First-principles data

ZnAl2SeTe3 (P1, no. 1), -1.5% uniaxial strain along [001]; DFT-PBEsol; average volume per atom: 28.1 Å³/atom
InGa2P2As (I-4m2, no. 119); DFT-r2SCAN; average volume per atom: 22.8 Å³/atom
ordered Mo0.5W0.5Te2 (Pmm2, no. 25); vdW-DF3-opt2; average volume per atom: 28.0 Å³/atom
In2BP3 (I-4m2, no. 119), +1.5% uniaxial strain along [001]; DFT-r2SCAN; average volume per atom: 20.5 Å³/atom
Nb5Mo (Cmmm, no. 65), -3.6% uniaxial strain along [010]; TM; average volume per atom: 17.3 Å³/atom
ScInZn2Rh2O8 (C2/m, no. 12); DFT-HSE06; average volume per atom: 11.5 Å³/atom
ZnS (R3m), +4.5% biaxial strain in the (0001) plane; DFT-PBEsol; average volume per atom: 20.4 Å³/atom [observed: unstrained ZnS (4-layer polytype, P63mc): volume 19.81 Å³/atom (diffraction)]
Ti2AuC MAX phase; HISS; average volume per atom: 13.6 Å³/atom
HfO2 (C2/m, no. 12); DFT-HSE06; average volume per atom: 14.6 Å³/atom [observed: HfO2 (P21/c): volume 11.53 Å³/atom (diffraction)]
LaRu2P2 (Fmmm); PET-OMat-S (machine-learned potential); average volume per atom: 17.8 Å³/atom
B5P2AsSb2 (R3m, no. 160); PET-MAD-S 1.6 (machine-learned potential); average volume per atom: 14.6 Å³/atom
Nb2RuZn (P4/mmm, no. 123); OFR2; average volume per atom: 15.7 Å³/atom
Sr8Co3Ru (Pm-3m, no. 221); DFT-PBEsol; average volume per atom: 31.0 Å³/atom
TlMgInI2Br4 (C2); DFT (LDA); average volume per atom: 32.8 Å³/atom
fluorite-type CoSi2 (Fm-3m, no. 225); DFT (LDA); average volume per atom: 12.2 Å³/atom [observed: volume 12.87 Å³/atom (diffraction)]
TaMo2 (Cmme, no. 67); DFT-PBEsol; average volume per atom: 16.0 Å³/atom